r2SCAN0 run on AgMg31O32 in P4/mmm (remark: the magnetic order is undecided) finished: net spin moment = 0.0 μB per atom
r2SCAN meta-GGA run on Cu2PS4 in I-4, (112) surface finished: E_surf = 0.4 J/m2
r2SCAN meta-GGA run on NbHf15C8N8 in No. 1, (101) surface plane finished: E_surf = 2.6 J/m2
r2SCAN meta-GGA run on double perovskite PtNiLa2O6, (100) surface plane finished: E_surf = 1.4 J/m2
GW (G0W0 from r2SCAN) run on TiZrCa2Ge2O10 in No. 2, start: r²SCAN finished: theoretical electronic band gap = 5.6 eV
r2SCAN+rVV10 run on Sc3SiS2 in Immm finished: formation enthalpy = -1.7 eV atom⁻¹
r2SCAN meta-GGA run on ThCr2Si2-type Co2SrSi2, (001) surface plane, non-spin-polarized finished: electron work function = 1.7 eV
r2SCAN meta-GGA run on Al13Cr4Si4 in No. 216, (311) surface plane finished: E_surf = 1.6 J/m2
r2SCAN meta-GGA run on monoclinic lithium carbonate finished: hole self-trapping energy = 1.057 eV, STH level depth = 2.54 eV
r2SCAN meta-GGA run on AgCu4Sr in No. 65 finished: formation enthalpy = -0.1 eV atom⁻¹
r2SCAN meta-GGA run on MoHf5N6 in No. 12, Hg in dilute solid solution finished: solution energy of Hg on the Hf site = 3.51 eV, ΔH_sol(Hg on Hf site) at saturation = 3.51 eV, misfit volume of substitutional mercury on the hafnium sublattice = 5.6 Å3
r2SCAN meta-GGA run on GaPt6Tb2 in No. 12 (remark: 4f moments left out) finished: net spin moment = 0.0 μB per atom
r2SCAN meta-GGA run on NiRh2O4 in I41/amd finished: volume = 11 Å³ per atom
r2SCAN meta-GGA run on Fe4HfGe2 in No. 136 finished: formation enthalpy = -0.2 eV atom⁻¹
HSE06 hybrid DFT run on MgNb2O6 in Pbcn finished: theoretical electronic band gap = 5.3 eV; vs experiment: optical gap 4.2 eV (single crystal, 15 K, optical absorption edge)
r2SCAN+rVV10 run on Be2SeS in No. 115 finished: net spin moment = 0.0 μB per atom
r2SCAN meta-GGA run on ZnHg7Rb16F32 in No. 47, (201) surface plane finished: E_surf = 0.3 J/m2
r2SCAN meta-GGA run on MgNi2O5 in No. 63 (remark: the magnetic order is undecided) finished: largest local moment = 1.16 μB, spontaneous magnetization = 0.00 T, magnitude of the spin polarization at the Fermi level = 0.00 %, FM stabilisation energy against the most favourable competing order = -1 meV per magnetic atom
r2SCAN meta-GGA run on Pd in Fm-3m finished: volume = 15 Å³ per atom; vs experiment: volume 14.71 Å³/atom (diffraction)
r2SCAN meta-GGA run on grossular (Al2Ca3Si3O12) finished: incompressibility = 171 GPa; vs experiment: bulk modulus 166.6 GPa (grossular garnet, 300 K, isothermal, from adiabatic modulus)
r2SCAN+rVV10 run on Sn2HgMgAs4 in No. 82 finished: ρ_calc = 5.71 g/cc, decomposition energy (negative if stable) = 13 meV/atom, E_coh = 2.93 eV atom⁻¹
r2SCAN+rVV10 run on Ni2LuGe2 in No. 139 finished: net spin moment = 0.0 μB per atom
r2SCAN meta-GGA run on Ga7Sr2Li in No. 21, (011) surface plane finished: ΔE_ads of undissociated H2 at the r²SCAN level = -0.09 eV
r2SCAN meta-GGA run on In4AgBa in No. 63, (110) surface plane finished: electron work function = 3.1 eV